Simulation summary

Within PET-OMat-S (machine-learned potential), Y$_{3}$RuSn$_{3}$Ge$_{2}$ [P$\bar{6}$2m, no. 189] (under uniaxial strain of -1.5% in the [1$\bar{1}$00] direction) is found to have a cell volume per atom of 22.7 Å^3/atom.
Pb$_{5}$HgS$_{6}$ [C2/m, no. 12] (biaxial ε$_{∥}$ = -0.8%, (001) plane) was studied in PET-MAD-S 1.6 (machine-learned potential), where its cell volume per atom equals 25.7 Å^3/atom.
Within r²SCAN, Cd$_{2}$MgSSe$_{2}$ [P$\bar{3}$m1, no. 164] is found to have a cell volume per atom of 21.3 Å^3/atom.
When S2As2O9 (P21/c) at ambient pressure is measured, the volume is 14.13 Å³/atom (diffraction). Within MACE-MPA-0+D3(BJ) (machine-learned potential), S2As2O9 [P21/c] (at 1.5 GPa) is found to have a cell volume per atom of 13.6 Å^3/atom.
Pt7Ni [Fm-3m] (-1% uniaxial strain along [111]) was studied in HSE06 (remark: doubtful), where its cell volume per atom equals 14.8 Å^3/atom.
Within SCAN+rVV10, CrV$_{2}$MoN$_{4}$ [P$\bar{3}$m1, no. 164] (biaxial ε$_{∥}$ = +2%, (0001) plane) is found to have a cell volume per atom of 9.0 Å^3/atom.
Pt$_{5}$Cu$_{2}$Al$_{7}$ [Cmmm, no. 65] (biaxial ε$_{∥}$ = -2.4%, (001) plane) was studied in SOGGA, where its cell volume per atom equals 13.6 Å^3/atom.
Sn4PbHgSe6 [C2/m] was studied in MACE-MPA-0 (machine-learned potential), where its cell volume per atom equals 27.5 Å^3/atom.
Within r2SCAN+D3(BJ), C7H5NTe5 [P-1] is found to have a cell volume per atom of 17.1 Å^3/atom.
Within PBEsol, ZrMn$_{4}$In [F$\bar{4}$3m, no. 216] (ferromagnetic alignment) is found to have a cell volume per atom of 13.5 Å^3/atom.
When unstrained PbS (Fm-3m) is measured, the volume is 25.86 Å³/atom (120 K, diffraction). Within r2SCAN+rVV10, PbS [P6$_{3}$mc, no. 186] (biaxial ε$_{∥}$ = -2%, (0001) plane) is found to have a cell volume per atom of 29.2 Å^3/atom.
Within optB88-vdW, La$_{3}$Cd$_{2}$Sn$_{4}$ [C2/m, no. 12] is found to have a cell volume per atom of 29.7 Å^3/atom.
LaYNi$_{2}$Ge$_{4}$ [Amm2, no. 38] (biaxial ε$_{∥}$ = -0.75%, (001) plane) was studied in r²SCAN, where its cell volume per atom equals 18.3 Å^3/atom.
UCo4Sn [F-43m] was studied in MACE-MPA-0 (machine-learned potential), where its cell volume per atom equals 14.2 Å^3/atom.
YSc$_{2}$AlN$_{4}$ [C2/m, no. 12] was studied in PBEsol, where its cell volume per atom equals 11.4 Å^3/atom.
Within PBEsol, Ce$_{2}$N$_{2}$Cl$_{5}$ [Cmmm, no. 65] (2 GPa) is found to have a cell volume per atom of 24.3 Å^3/atom.